Task: estimate the r2SCAN result for Zn3BeO4 (#121).
Answer: calculated least direct gap 2.14 eV

Task: estimate the HSE06 result for alpha-strontium metatantalate.
Answer: calculated least direct gap 4.86 eV
Experimentally, SrTa2O6 (Pnma) has a band gap of 4.4 eV (orthorhombic).

Q: What does r²SCANh give for Mg2Ni2Ta2O9 (#165)?
A: The calculated least direct gap is 4.55 eV, the calculated band gap with spin-orbit coupling is 4.49 eV, the density is 7.04 g/cm³ and the energy above competing phases is 19 meV/atom.

Q: What does HSE06 give for alpha-BaZn2As2?
A: The calculated least direct gap is 0.73 eV and the calculated band gap with spin-orbit coupling is 0.66 eV.
In experiments on BaZn2As2 (tetragonal ThCr2Si2-type (beta), I4/mmm), the band gap is 0.23 eV (ceramic, four-probe dc conductivity).

Q: What does HSE06 give for pyrite-type GeN2 (Pa-3)?
A: The calculated least direct gap is 4.38 eV.

Q: What does HSE06 give for CdInPTe (#160)?
A: The calculated least direct gap is 0.59 eV and the calculated band gap with spin-orbit coupling is 0.32 eV.

Q: What does HSE06 give for Li2CaMg2GeTe2 (#166)?
A: The calculated least direct gap is 1.97 eV and the calculated band gap with spin-orbit coupling is 1.16 eV.

Task: estimate the HSE06 result for lutetium stannate (#227).
Answer: calculated least direct gap 4.42 eV and calculated band gap with spin-orbit coupling 4.40 eV

Q: What does HSE06 give for LiMg2AlTeSe3 (#166)?
A: The calculated least direct gap is 2.26 eV.

Task: estimate the HSE06 result for farringtonite (magnesium phosphate).
Answer: calculated least direct gap 7.15 eV

Q: What does HSE06 give for AlVO4 (I-43d)?
A: The calculated least direct gap is 5.27 eV.

Q: What does HSE06 give for CuCd2AlTe4 (#82)?
A: The calculated least direct gap is 1.79 eV and the calculated band gap with spin-orbit coupling is 1.54 eV.

Task: estimate the HSE06 result for zinc tin phosphide (#115).
Answer: calculated least direct gap 1.40 eV
As measured, ZnSnP2 (I-42d) has a band gap of 1.62 eV.

Q: What does HSE06 give for Ac3TaO7 (Cmcm)?
A: The calculated least direct gap is 5.35 eV.

Q: What does HSE06 give for K6Mo2O9 (#225)?
A: The calculated least direct gap is 3.10 eV.

Q: What does HSE06 give for Na3MoO4(OH) (Pnma)?
A: The calculated least direct gap is 5.04 eV, the calculated band gap with spin-orbit coupling is 5.00 eV, the density is 2.89 g/cm³ and the energy above competing phases is 16 meV/atom.

Task: estimate the HSE06 result for LiCaCd(BF4)F4 (#119).
Answer: calculated least direct gap 7.67 eV

Task: estimate the HSE06 result for CsVTeO5 (#14).
Answer: calculated least direct gap 4.61 eV

Task: estimate the r²SCAN+rVV10 result for tellurium-I (NSP calculation).
Answer: calculated least direct gap 0.33 eV
Experiment gives Te (trigonal, P3121) a band gap of 0.32 eV (quoted from earlier literature).

Task: estimate the HSE06 result for BaSr2Ca2Si2N6 (#15).
Answer: calculated least direct gap 2.92 eV and calculated band gap with spin-orbit coupling 2.80 eV

Task: estimate the HSE06 result for PbCeTh2O8 (#123).
Answer: calculated least direct gap 0.78 eV

Task: estimate the vdW-DF-cx result for Sc4O4(OH)2Se (R-3m).
Answer: calculated least direct gap 1.85 eV

Task: estimate the r²SCAN+rVV10 result for K2HgTe (#225).
Answer: calculated least direct gap 2.16 eV

Q: What does r²SCANh give for ordered Hg0.3125Cd0.6875P2 (#1)?
A: The calculated least direct gap is 1.10 eV, the calculated band gap with spin-orbit coupling is 1.10 eV, the density is 4.80 g/cm³ and the energy above competing phases is 14 meV/atom.